VRh (space group Pmma) by r²SCAN -> atomic volume 13 A^3/atom [experiment: VRh (P4/mmm): volume = 13.58 Å³/atom (diffraction)]
Y2Zn4Al3Ga (space group C222) by MACE-MPA-0 (machine-learned potential) -> atomic volume 19 A^3/atom
Zn6SeSTe4 (space group I222), -1.6% biaxial strain in the (010) plane by PET-OMat-S+D3(BJ) (machine-learned potential) -> atomic volume 23 A^3/atom
PdNi2Ga (space group P4/mmm, tetragonal), (110) plane strained biaxially by +1.6% by MS-PBEl -> atomic volume 13 A^3/atom
ZnTl2SiSe4 (space group I-42m, tetragonal) by GGA-PBEsol -> atomic volume 25 A^3/atom
Hg2Zn4TeSSe4 (space group C2) by HSE -> atomic volume 25 A^3/atom
bcc Ru by LAK -> atomic volume 15 A^3/atom [experiment: Ru (P63/mmc): volume = 13.55 Å³/atom (diffraction)]
InGa5P3As3 (space group P3m1, trigonal) by TPSSh -> atomic volume 23 A^3/atom
SnO2 (space group Pbca, orthorhombic), (001) plane strained biaxially by +0.5% by r²SCAN -> atomic volume 11 A^3/atom [experiment: unstrained SnO2 (P42/mnm): volume = 11.91 Å³/atom (diffraction)]
ScZr4 (space group I4/m) by TM -> atomic volume 23 A^3/atom
ordered Ru2NiAl2.5Ga0.5 (space group I4/mmm, tetragonal) by r²SCAN -> atomic volume 13 A^3/atom
SrZnC2O6 (space group R-3, rhombohedral), (10-10) plane strained biaxially by +1.5% by GGA-PBEsol -> atomic volume 12 A^3/atom
CaMn2P2 (space group P-3m1, trigonal) by HSEsol (remark: doubtful: it relaxed to a cell whose proportions differ from the given one's by over 8%) -> atomic volume 20 A^3/atom
SnCoGe (space group F-43m) by MS0 -> atomic volume 17 A^3/atom
Hf6ZrTiRh4 (space group I4mm) by GGA-PBEsol -> atomic volume 18 A^3/atom
ordered Ba0.5Sr0.25Ca0.25 (space group F-43m, cubic) by AM05+SOC -> atomic volume 53 A^3/atom